Simulation summary

CrBr3, isolated sheet, biaxial strain ε∥ = +1.5% / PBE / mean NN distance 2.531 Å / height difference Δz between the highest and lowest atoms 2.857 Å / minimum first-shell distance around Cr 2.531 Å / maximum distance from Cr to its first-shell neighbors 2.531 Å
HfMo2 (Fd-3m) / LDA / enthalpy of formation -0.15 eV atom⁻¹; vs measured: formation enthalpy = -19.2 kJ/mol (powder, high-temperature direct synthesis calorimetry)